* SrCaF4 (R-3m): PET-MAD-S 1.6 (machine-learned potential) atomic volume 15 Å3/atom
* orthorhombic CdZn$_{2}$Se$_{3}$ (Imm2): Stillinger-Weber (force field) atomic volume 24 Å3/atom
* orthorhombic NiFe (Cmmm): MEAM (force field) atomic volume 12 Å3/atom [observed: NiFe (P4/mmm): volume = 11.49 Å³/atom (diffraction)]
* monoclinic ZnSnO$_{2}$ (Cm): GGA-PBEsol atomic volume 16 Å3/atom